Computed values

NbPt$_2$ (space group Immm, orthorhombic), +1% uniaxial strain along [010]
functional: r2SCAN
lattice parameter a: 2.797 Å
lattice parameter b: 4.010 Å
cell parameter along the c axis: 8.483 Å
calculated density: 16.86 g/cc
mean nearest-neighbor separation: 2.796 Å
min. Nb–1NN distance: 2.797 Å
expt.: NbPt2 (Immm): a = 2.801, b = 3.951, c = 8.459 Å (diffraction, on the paper's own axes)

cinnabar-phase CdTe
functional: PET-MAD-S 1.6+D3(BJ) (machine-learned potential)
remark: without LO-TO splitting
ω$_{max}$(Γ): 166 cm^-1
expt.: CdTe (F-43m): highest zone-centre phonon 141 cm⁻¹ (Raman scattering)

Sn$_2$Ge$_3$SeTe$_4$ (space group R3m, rhombohedral), -2.4% biaxial strain in the (11-20) plane, other dimensions held
functional: r2SCAN+rVV10
E$_{strained}$ − E$_{unstrained}$: 10.04 meV/atom
direction-averaged in-plane stress σ$_{ip}$ (positive for tension): -2.557 GPa

MgSr$_2$Al$_7$ (space group P-4m2, tetragonal)
functional: HISS
remark: doubtful
DOS within ~0.2 eV of E$_F$: 0.212 states/eV per atom

BeHg$_2$Zn$_2$Te$_5$ (space group R3m, rhombohedral)
functional: r2SCAN
E$_f$: -0.34 eV per atom

YCo4Ga (space group F-43m), -1% uniaxial strain along [001]
functional: PBEsol
remark: without LO-TO splitting
ω$_{max}$(Γ): 324 cm^-1

GaAl2BSb4 (space group Pm)
functional: HSE06
computed band gap: 0.79 eV

Ba5Sb3P (space group Cmc21)
functional: r2SCAN
remark: doubtful
total (electronic + ionic) dielectric constant: 21.0

CsRbHOCl (space group P1, triclinic)
functional: AFQMC
crystal binding energy relative to isolated atoms: 3.364 eV per atom

Ba$_3$Hf$_2$O$_7$ (space group I4/mmm, tetragonal), +1.5% biaxial strain in the (100) plane, other dimensions held
functional: PET-OMat-S (machine-learned potential)
E$_{strained}$ − E$_{unstrained}$: 6.379 meV/atom
direction-averaged in-plane stress σ$_{ip}$ (positive for tension): 4.005 GPa

wurtz-stannite Cu$_2$CdSiS$_4$
functional: r2SCAN
first-shell Cd bond distance (max.): 2.559 Å

ScY2Ga2N5 (space group R3m), on the lattice of ScIn2Ga2N5
functional: PBEsol
remark: without LO-TO splitting
ω$_{max}$(Γ): 735 cm^-1